DFT results

ordered Ba₀.₅Sr₀.₅WO₄ [I4̄], +1.5% (001) biaxial strain by HSE -> theoretical energy gap 5.91 eV
zinc-blende CdTe [F-43m], +0.5% uniaxial strain along [111] by GGA-PBEsol -> a 6.498 Å, density ρ 5.812 g/cm³, mean nearest-neighbour distance 2.813 Å, shortest center-to-vertex distance in the Cd coordination polyhedron 2.813 Å, d_max from Cd to its first coordination shell 2.816 Å, average strain perpendicular to the loading direction -0.145 %; vs measured: unstrained CdTe (cubic, F-43m): density = 5.85 g/cm³; unstrained CdTe (diamond-like, F-43m): a = 6.46 Å
In2AlGaO6 [R3], +1.5% shear strain between [1-100] and [0001] by LDA (remark: doubtful) -> hole eff. mass (directional harmonic avg.) 1.545 m_0
ReTaAs3 [Cm], +2% biaxial strain in the (100) plane by GGA-PBE -> density of states within about 0.2 eV of the Fermi energy 0.373 states/eV per atom
B20 CoSi [P213], -3% biaxial strain in the (001) plane by HSEsol -> theoretical energy gap 0.00 eV
HfSi₃C₄ [P4̄m2] by MS2 (remark: doubtful) -> hole eff. mass (directional harmonic avg.) 0.782 m_0
ordered InAs₀.₅Sb₀.₅ [P3m1], under an applied pressure of 1.5 GPa by optB88-vdW (remark: without LO-TO splitting) -> highest phonon wavenumber at q = 0 (without LO–TO splitting) 202 cm^-1
HfGeSi₄N₈ [Pm], -1.2% (001) biaxial strain by GGA-PBEsol -> volume 11.5 Å³/atom
BC8 Si, under an applied pressure of 4.5 GPa by GGA-PBEsol -> lowest zone-centre optic mode frequency (negative when imaginary) 131.2 cm^-1
AlVC2 [P3m1] by GGA-PBEsol -> a 3.350 Å, unit-cell parameter c 12.94 Å, density ρ 4.037 g/cm³, mean nearest-neighbour distance 1.965 Å
Pd₅NiTe₆ [P3̄m1] by GGA-PBE -> volume 21.4 Å³/atom
HfTiO4 [P21212] by GGA-PBEsol -> volume 11.2 Å³/atom
CdMnO₂ [R3̄m], under an applied pressure of 15 GPa by SevenNet-l3i5 (machine-learned potential) -> volume 11.3 Å³/atom
Te₂Ta₂O₉ [Fdd2] by MACE-MPA-0 (machine-learned potential) -> volume 15.4 Å³/atom; vs measured: Te2Ta2O9 (P21/c): volume = 14.55 Å³/atom (diffraction)
Zr₂TiPdSi₄ [Pm], +1.2% (010) biaxial strain by r²SCAN -> density of states within about 0.2 eV of the Fermi energy 0.510 states/eV per atom, strain energy per atom 2.626 meV per atom, average in-plane stress (σxx + σyy)/2 (tensile > 0) 2.013 GPa
HfO₂ [P4₂/nmc] by GGA-PBEsol -> formation enthalpy -3.70 eV/atom; vs measured: HfO2 (phase not stated): formation enthalpy = -1140 kJ/mol (298 K)
LaSc₂F₉ [Cmmm] by GGA-PBEsol -> formation enthalpy -3.94 eV/atom
ThSbS [P4/nmm], using the ThSbSe cell parameters by SevenNet-0 (machine-learned potential) -> lowest zone-centre optic mode frequency (negative when imaginary) 30.77 cm^-1
InGaAlAs₃ [P3m1] by r2SCAN+D3(BJ) -> elastic constant C33 147.0 GPa, elastic constant C44 34.83 GPa, Poisson's ratio νH in the Hill approximation 0.265, Vickers hardness predicted by an empirical model 5.941 GPa, polycrystalline P-wave velocity 4.972 km/s, transverse wave speed cT in a polycrystalline solid 2.813 km/s
ordered In₀.₄Al₀.₆N [R3̄m], -1.2% (0001) biaxial strain by PET-OMAD-S (machine-learned potential) -> strain energy per atom 4.875 meV per atom, average in-plane stress (σxx + σyy)/2 (tensile > 0) -6.702 GPa
ordered Mg₀.₅Zn₀.₅Se [P3m1], P3m1 configuration, 25% heteroatomic pairs by PET-MAD-S 1.6+D3(BJ) (machine-learned potential) -> volume 24.1 Å³/atom
ordered In₀.₅Al₀.₅P [P3m1] by GGA-PBE -> Debye temperature from elastic constants 371.6 K
Ge₂SiN₄ [I4̄2d] by GGA-PBE -> a 6.790 Å, unit-cell parameter c 6.663 Å, density ρ 4.959 g/cm³, mean nearest-neighbour distance 1.785 Å
ordered Sc₁.₅Al₀.₅BN₃ [Amm2] by SevenNet-0 (machine-learned potential) (remark: doubtful: it includes the strain energy of another functional's geometry) -> formation enthalpy -0.71 eV/atom